K2MoI4O14 (C2/c): theory against experiment

Volume: calculated: r2SCAN 16.28 Å³/atom | experiment: 16.26 Å³/atom (293 K, diffraction)